AgPdF6 (space group P-1)
functional: HSE
calculated minimum direct band gap: 2.37 eV

CrVO2Cl2 (space group Pmm2)
functional: r²SCAN+U+rVV10
calculated minimum direct band gap: 1.73 eV

Mn(OH)Br (space group P63mc)
functional: r²SCAN+U+rVV10
calculated minimum direct band gap: 2.83 eV

AgBiGeTe3 (space group P2_1/m)
functional: HSE
calculated minimum direct band gap: 0.57 eV
calculated band-gap energy (incl. SOC): 0.00 eV

LiUI4 (space group C2/m)
functional: HSE
calculated minimum direct band gap: 2.06 eV

Pb5Bi17O23(PO4)5 (space group Cm)
functional: r²SCAN
calculated minimum direct band gap: 3.08 eV
calculated band-gap energy (incl. SOC): 2.71 eV

C26H36MnN2O14 (space group P-1)
functional: HSE
calculated minimum direct band gap: 4.03 eV

Rb3Ce(PO4)2 (space group P-3m1)
functional: HSE
calculated minimum direct band gap: 4.57 eV

Na2ZnB6O11 (space group C2/c)
functional: r²SCAN
calculated minimum direct band gap: 5.46 eV

LiRhCl4 (space group P2/m)
functional: HSE
calculated minimum direct band gap: 3.09 eV
calculated band-gap energy (incl. SOC): 2.71 eV

Sr3InAs3 (space group Pnma)
functional: HSE
calculated minimum direct band gap: 1.15 eV
calculated band-gap energy (incl. SOC): 1.08 eV

NaGaS2 (space group I-42d)
functional: r²SCAN
calculated minimum direct band gap: 3.28 eV

Mg2Ti3VS8 (space group Cm)
functional: HSE
calculated minimum direct band gap: 1.21 eV

C2H10GaN (space group C2/c)
functional: r²SCAN+rVV10
calculated minimum direct band gap: 5.63 eV

Ag2GeS3 (space group Cmc2_1)
functional: HSE
calculated minimum direct band gap: 1.80 eV
calculated band-gap energy (incl. SOC): 1.62 eV
observed: smallest direct gap 2.13 eV (powder, UV-vis diffuse reflectance), band gap 1.98 eV (optical absorption edge)

TiSb3(PO4)6 (space group R3)
functional: HSE
calculated minimum direct band gap: 1.38 eV
calculated band-gap energy (incl. SOC): 1.24 eV

CsPuHBr6 (space group P1)
functional: HSE
calculated minimum direct band gap: 2.10 eV

K3CrPu2Se6 (space group C2/m)
functional: HSE
calculated minimum direct band gap: 1.45 eV

TlAgZrCl6 (space group P-31c)
functional: HSE
calculated minimum direct band gap: 3.58 eV
calculated band-gap energy (incl. SOC): 3.37 eV
calculated smallest direct gap including spin–orbit coupling (SOC): 3.51 eV

SrAgNiF6 (space group P21/c)
functional: HSE
calculated minimum direct band gap: 1.76 eV

PtSnP (space group P21/c)
functional: HSE
calculated minimum direct band gap: 0.71 eV
calculated band-gap energy (incl. SOC): 0.16 eV
calculated smallest direct gap including spin–orbit coupling (SOC): 0.68 eV

BiPS4 (space group P21/c)
functional: HSE
calculated minimum direct band gap: 2.81 eV
calculated band-gap energy (incl. SOC): 2.32 eV
calculated smallest direct gap including spin–orbit coupling (SOC): 2.38 eV

C7H5AgN2 (space group P21/c)
functional: HSE
calculated minimum direct band gap: 4.37 eV
calculated band-gap energy (incl. SOC): 3.99 eV

PdN2F2 (space group C2/m)
functional: r²SCAN+rVV10
calculated minimum direct band gap: 1.33 eV

FeTi3S6 (space group R-3)
functional: HSE
calculated minimum direct band gap: 0.35 eV

FeInCr2O8 (space group C2/m)
functional: HSE
calculated minimum direct band gap: 1.09 eV

Ca2VO3 (space group Immm)
functional: HSE
calculated minimum direct band gap: 3.72 eV

NH2TeF5 (space group P2_1)
functional: HSE
calculated minimum direct band gap: 4.80 eV
calculated band-gap energy (incl. SOC): 4.64 eV
calculated smallest direct gap including spin–orbit coupling (SOC): 4.81 eV

In2GaCrBr6 (space group R-3)
functional: HSE
calculated minimum direct band gap: 1.56 eV

AgAu2F8 (space group P2_1/c)
functional: HSE
calculated minimum direct band gap: 2.27 eV
calculated band-gap energy (incl. SOC): 2.16 eV

NaAc2TaO6 (space group P2_1/c)
functional: HSE
calculated minimum direct band gap: 5.91 eV
calculated band-gap energy (incl. SOC): 5.75 eV
calculated smallest direct gap including spin–orbit coupling (SOC): 5.82 eV

Rb5SbO4Cl2 (space group Amm2)
functional: HSE
calculated minimum direct band gap: 4.61 eV
calculated band-gap energy (incl. SOC): 4.58 eV
calculated smallest direct gap including spin–orbit coupling (SOC): 4.61 eV